Simulation summary

| compound | symmetry | case | measured | method | result |
|---|---|---|---|---|---|
| WVO$_{4}$ | Cmmm, no. 65 | -0.5% strain applied along the [010] axis | - | DFT-PBE | lattice constant a 6.643 Å; lattice constant b 6.818 Å; lattice constant c 2.869 Å; density 7.637 g/cm³; mean distance to the nearest neighbour 1.962 Å; shortest distance from O to its first shell of neighbours 1.941 Å |
| AlB$_{3}$N$_{4}$ | Pmm2, no. 25 | at 3 GPa | - | PBE+D3(BJ) | lattice constant a 2.631 Å; lattice constant b 5.985 Å; lattice constant c 4.696 Å; density 2.592 g/cm³; mean distance to the nearest neighbour 1.496 Å; shortest distance from B to its first shell of neighbours 1.363 Å |
| ordered Hf$_{0.75}$Zr$_{0.25}$O$_{2}$ | P1, no. 1 | biaxially strained by +0.5% in the (001) plane | - | DFT-PBEsol | lattice constant a 5.037 Å; lattice constant b 5.059 Å; lattice constant c 5.199 Å; density 9.457 g/cm³; mean distance to the nearest neighbour 2.062 Å; shortest distance from Hf to its first shell of neighbours 2.029 Å |
| ordered GaAs$_{0.8}$Sb$_{0.2}$ | Imm2, no. 44 | biaxially strained by +1.5% in the (010) plane | - | DFT-PBEsol | lattice constant a 4.134 Å; lattice constant b 20.20 Å; lattice constant c 5.825 Å; density 5.258 g/cm³; mean distance to the nearest neighbour 2.479 Å; shortest distance from As to its first shell of neighbours 2.460 Å |
| HgInGaSe4 | Aem2 | - | - | DFT-PBEsol | lattice constant a 8.071 Å; lattice constant b 7.989 Å; lattice constant c 11.51 Å; density 6.273 g/cm³; mean distance to the nearest neighbour 2.494 Å; shortest distance from Se to its first shell of neighbours 2.403 Å |
| copper gallium disulfide | P3m1, no. 156 | biaxially strained by -1.5% in the (0001) plane | unstrained CuGaS2 (gallite, I-42d): density = 4.35 g/cm³ (calculated from X-ray cell) | DFT-PBE | lattice constant a 3.759 Å; lattice constant c 6.309 Å; density 4.245 g/cm³; mean distance to the nearest neighbour 2.273 Å; shortest distance from Cu to its first shell of neighbours 2.272 Å; longest distance from Cu to its first shell of neighbours 2.336 Å |
| platinum digermanide | Pnnm, no. 58 | - | a = 5.779, b = 6.197, c = 2.914 Å (diffraction, on the paper's own axes) | DFT-r2SCAN | lattice constant a 5.762 Å; lattice constant b 6.215 Å; lattice constant c 2.971 Å; density 10.62 g/cm³; mean distance to the nearest neighbour 2.506 Å; shortest distance from Pt to another atom 2.518 Å |
| ordered TiNiGe$_{0.5}$Si$_{1.5}$ | Pm, no. 6 | - | - | DFT-PBE | lattice constant a 5.911 Å; lattice constant b 2.905 Å; lattice constant c 6.577 Å; density 5.442 g/cm³; mean distance to the nearest neighbour 2.417 Å; β of the conventional cell 90.42 ° |
| CdMg$_{2}$CuO$_{4}$ | Pmm2, no. 25 | at 6 GPa | - | PBE+D3(BJ) | lattice constant a 5.393 Å; lattice constant b 5.371 Å; lattice constant c 2.878 Å; density 5.749 g/cm³; mean distance to the nearest neighbour 2.022 Å; mean distance from the Mg site to its 4 nearest neighbours 2.055 Å |
| ordered In$_{0.5}$Al$_{0.5}$N | R$\bar{3}$m, no. 166 | biaxially strained by +1% in the (0001) plane | - | DFT-PBEsol | lattice constant a 3.106 Å; lattice constant c 15.21 Å; density 6.656 g/cm³; mean distance to the nearest neighbour 2.152 Å; shortest distance from N to its first shell of neighbours 2.104 Å; longest distance from N to its first shell of neighbours 2.297 Å |
| PbZn$_{4}$Se$_{5}$ | I4/mmm, no. 139 | at 3 GPa | - | DFT-PBE | lattice constant a 3.938 Å; lattice constant c 26.87 Å; density 6.882 g/cm³; mean distance to the nearest neighbour 2.602 Å; shortest distance from Pb to its first shell of neighbours 2.785 Å; longest distance from Pb to its first shell of neighbours 2.906 Å |
| FeCoB | Fmmm, no. 69 | - | - | DFT-PBEsol | lattice constant a 4.127 Å; lattice constant b 6.940 Å; lattice constant c 7.135 Å; density 8.164 g/cm³; mean distance to the nearest neighbour 2.105 Å; shortest distance from Fe to its first shell of neighbours 2.143 Å |
| WMoO5 | I4mm | - | - | DFT-PBE | lattice constant a 5.255 Å; lattice constant c 9.058 Å; density 4.777 g/cm³; mean distance to the nearest neighbour 1.876 Å |
| Fe$_{2}$Co$_{7}$Ni | P3m1, no. 156 | - | - | DFT-PBE | lattice constant a 2.492 Å; lattice constant c 20.50 Å; density 8.779 g/cm³; mean distance to the nearest neighbour 2.469 Å |
| Au$_{3}$In | Pmmn, no. 59 | - | a = 4.746, b = 5.864, c = 5.168 Å (diffraction, on the paper's own axes) | DFT-PBE | lattice constant a 4.786 Å; lattice constant b 6.038 Å; lattice constant c 5.246 Å; density 15.46 g/cm³; mean distance to the nearest neighbour 2.957 Å |
| ordered Sb$_{2}$Te$_{0.75}$Se$_{2.25}$ | Pm, no. 6 | +0.5% strain applied along the [010] axis | - | PBE+D3(BJ) | lattice constant a 11.39 Å; lattice constant b 4.072 Å; lattice constant c 11.95 Å; density 6.197 g/cm³; mean distance to the nearest neighbour 2.727 Å; shortest distance from Te to its first shell of neighbours 2.942 Å |
| CoPd | R$\bar{3}$m, no. 166 | at 3 GPa | - | DFT-PBEsol | lattice constant a 2.631 Å; lattice constant c 12.65 Å; density 10.87 g/cm³; mean distance to the nearest neighbour 2.599 Å |
| Cu$_{2}$ZnGeTe$_{4}$ | I$\bar{4}$, no. 82 | biaxially strained by +0.8% in the (001) plane | unstrained Cu2ZnGeTe4 (stannite, I-42m): density = 6.067 g/cm³ (300 K, X-ray) | DFT-r2SCAN | lattice constant a 6.070 Å; lattice constant c 11.89 Å; density 5.881 g/cm³; mean distance to the nearest neighbour 2.585 Å; shortest distance from Zn to its first shell of neighbours 2.643 Å; longest distance from Zn to its first shell of neighbours 2.643 Å |
| Al$_{3}$PAs$_{2}$ | P3m1, no. 156 | - | - | DFT-PBE | lattice constant a 4.002 Å; lattice constant c 9.804 Å; density 3.196 g/cm³; mean distance to the nearest neighbour 2.433 Å |
| Ca$_{2}$PbP$_{2}$ | P$\bar{4}$m2, no. 115 | - | - | DFT-PBE | lattice constant a 4.122 Å; lattice constant c 7.914 Å; density 4.313 g/cm³; mean distance to the nearest neighbour 2.958 Å |
| HoSc$_{3}$V$_{4}$Si$_{4}$ | Pm, no. 6 | - | - | DFT-PBE | lattice constant a 6.952 Å; lattice constant b 3.650 Å; lattice constant c 8.117 Å; β of the conventional cell 90.30 ° |
| In2GaAlSb4 | P-4m2 | +2.4% biaxial strain in the (001) plane | - | DFT-PBEsol | lattice constant a 4.584 Å; lattice constant c 12.33 Å; density 5.213 g/cm³; mean distance to the nearest neighbour 2.734 Å; shortest distance from In to its first shell of neighbours 2.819 Å; longest distance from In to its first shell of neighbours 2.823 Å |
| Ti$_{4}$NbN$_{5}$ | C2/m, no. 12 | biaxially strained by +1.5% in the (100) plane | - | DFT-PBE | lattice constant a 10.00 Å; lattice constant b 3.071 Å; lattice constant c 7.546 Å; density 5.866 g/cm³; mean distance to the nearest neighbour 2.123 Å; shortest distance from Nb to its first shell of neighbours 2.177 Å |
| Pb$_{2}$FeNbO$_{6}$ | P4/mmm, no. 123 | - | PbNb0.5Fe0.5O3 (alloy, rhombohedral perovskite, R3m): density = 8.47 g/cm³ (ceramic, 298 K, X-ray density, X-ray diffraction) | DFT-PBEsol | lattice constant a 3.954 Å; density 8.855 g/cm³; mean distance to the nearest neighbour 2.105 Å; shortest distance from O to its first shell of neighbours 1.974 Å |